Calculated properties

skutterudite cobalt triarsenide (space group Im-3), on the r2SCAN structure | HSE06 with spin-orbit coupling | calculated band-gap energy: 0.57 eV [experimental value: band gap 0.25 eV (thermal gap, approximate)]
brown phase BaCuNd2O5 | revPBE (remark: 4f moments left out) | Cu spin moment: 0.55 Bohr magnetons
Fe2TiO4 (space group Imma) | PET-OMATPES (a learned potential that was trained on r²SCAN), at its own relaxed structure and not DFT's (remark: in space group Pnma) | formation energy from the elements: -2.13 eV atom⁻¹ [experimental value: Fe2TiO4 (alloy, Fd-3m): formation enthalpy -1491 kJ/mol (298.15 K, assessed from experimental phase-equilibrium data)]
rhombohedral Sb (space group R-3m) | vdW-DF3-opt2 | polycrystalline shear modulus G: 27.3 GPa | isotropic modulus of elasticity E: 66.4 GPa | aggregate Poisson's ratio: 0.217 | elastic stiffness c11: 95.5 GPa | elastic stiffness c12: 22.7 GPa | elastic stiffness c13: 23.2 GPa [experimental value: shear modulus 19.719 GPa (wire), Young's modulus 77.759 GPa, Poisson's ratio 0.25 (α-As type), C11 101.3 GPa (single crystal, 295 K), C12 32.2 GPa (α-As type), C13 29.2 GPa (single crystal, 295 K)]
chalcopyrite copper aluminum ditelluride | DFT (r2SCAN) | calculated band-gap energy: 1.65 eV [experimental value: band gap 2.06 eV (approximate)]
Fe2Ge3 (space group P-4c2) | DFT (PBEsol) | Fe spin moment: 0.00 Bohr magnetons
EuMg2Sb2 (space group P-3m1) | DFT (r2SCAN) | atomic volume: 29.3 A^3/atom [experimental value: volume 29.49 Å³/atom (diffraction)]
hcp Sc (space group P63/mmc) | r²SCAN+D4 | elastic stiffness c33: 126 GPa | elastic stiffness c44: 35.8 GPa | elastic stiffness c66: 33.2 GPa [experimental value: C33 106.9 GPa (α, hcp, 300 K), C44 27.7 GPa (hcp, single crystal, 298 K), C66 26.8 GPa (hcp, single crystal, 298 K)]
orthorhombic germanium monosulfide (space group Pnma) | PBE+D3 (remark: D3 may have made this false) | high-frequency dielectric constant: 12.3 [experimental value: electronic permittivity 14.8 (along c)]
D022 Ni3V | vdW-DF-cx | V spin moment: 0.00 Bohr magnetons | Ni spin moment: 0.00 Bohr magnetons
γ-cesium lead triiodide (space group Pnma) | DFT (PBEsol) | unit-cell edge length a: 8.968 Å | b-axis length: 12.386 Å | unit-cell parameter c: 8.354 Å [experimental value: a = 10.455, b = 4.801, c = 17.773 Å (powder X-ray diffraction, on the paper's own axes)]
alpha-AuTi | DFT (r2SCAN) | unit-cell edge length a: 3.326 Å | unit-cell parameter c: 6.085 Å [experimental value: a = 3.33 Å (TiCu type (B11), room-temperature phase)]
C15 Bi2Cs | rev-vdW-DF2 | formation energy from the elements: -0.40 eV atom⁻¹
sodium trititanate (space group P21/m) | PET-MAD (a learned potential that was trained on r²SCAN), at its own relaxed structure and not DFT's | formation energy from the elements: -3.03 eV atom⁻¹ [experimental value: formation enthalpy -3482 kJ/mol (298 K, Kubaschewski's thermochemical tables)]
manganese metagermanate (space group Pbca) | r²SCAN+D3 (remark: D3 may have made this false) | longitudinal wave velocity v_l: 5.89 km/s | transverse acoustic velocity: 3.05 km/s | Debye temperature θ_D: 442 K [experimental value: Debye temperature 230 K (orthopyroxene (enstatite type), calorimetric, from heat capacity between 15.6 and 29 K); MnGeO3 (ilmenite structure, R-3): longitudinal speed of sound 6.96 km/s (polycrystal), transverse speed of sound 3.61 km/s (polycrystal)]
thallium bismuth telluride (space group R-3m) | OFR2 | atomic volume: 34.2 A^3/atom
CoLi3MnNiO6 (space group C2) | DFT (LDA) | formation energy from the elements: -1.84 eV atom⁻¹
honeycomb lithium iridate | BLYP | elastic stiffness c33: 174 GPa | elastic stiffness c44: 31.9 GPa | elastic stiffness c66: 58.1 GPa
rutile (titanium dioxide) | HSEsol (remark: of the electrons alone, at long wavelengths) | refractive index (RI): 2.46 | refractive index anisotropy (Δn): 0.204 [experimental value: refractive index 2.9 (rutile, larger of the two principal indices), size of the birefringence 0.29 (rutile, at 589 nm, uniaxial positive)]
wurtzite GaN (space group P63mc) | r²SCANh | bulk modulus B: 204 GPa [experimental value: bulk modulus 195 GPa (wurtzite)]
hexagonal Mn5Si3 (space group P63/mcm) | PET-OMATPES (a learned potential that was trained on r²SCAN), at its own relaxed structure and not DFT's | formation energy from the elements: -0.46 eV atom⁻¹ [experimental value: formation enthalpy -242 kJ/mol (298 K)]
Ag2I4MoO14 (space group C2/c) | r²SCAN+D3 | unit-cell edge length a: 12.491 Å | b-axis length: 5.643 Å | unit-cell parameter c: 17.391 Å | interaxial angle β: 99.33 °
GaPd2Zr (space group Fm-3m) | r²SCAN0 | formation energy from the elements: -0.90 eV atom⁻¹
cubic cadmium telluride, on the r2SCAN+rVV10 structure | CAM-B3LYP | calculated band-gap energy: 3.84 eV [experimental value: band gap 1.5 eV (zinc blende)]
antifluorite rubidium monoxide | revPBE | formation energy from the elements: -0.77 eV atom⁻¹ [experimental value: formation enthalpy -78.9 kcal/mol (marked doubtful in source)]
zinc-blende silver iodide | B3LYP | unit-cell edge length a: 6.769 Å [experimental value: a = 6.473 Å (sphalerite, 298 K)]
BiCu3O2(SeO3)2Cl (space group Pmmn) | r²SCAN+U+rVV10 | magnetic moment: 0.20 Bohr magnetons per atom
mcconnellite (cuprous chromite) | vdW-DF3-opt2 | polycrystalline shear modulus G: 51.4 GPa | isotropic modulus of elasticity E: 139 GPa | aggregate Poisson's ratio: 0.351 | elastic stiffness c11: 192 GPa | elastic stiffness c12: 75.4 GPa | elastic stiffness c13: 146 GPa [experimental value: C11 242 GPa (experimental value quoted from Aktas et al.)]
FeB-type lanthanum monosilicide (space group Pnma) | revPBE | magnetic moment: 0.00 Bohr magnetons per atom
Br5RbSn2 (space group I4/mcm) | MS2 | atomic volume: 32.9 A^3/atom
zinc selenite (space group Pbca) | BEEF-vdW | atomic volume: 14.7 A^3/atom [experimental value: volume 13.40 Å³/atom (diffraction)]
chromium tribromide (space group R-3) | r²SCAN+D3 (remark: D3 may have made this false; the highest of several in any direction; with HSE06's ε∞) | LO phonon frequency at Γ: 314 cm⁻¹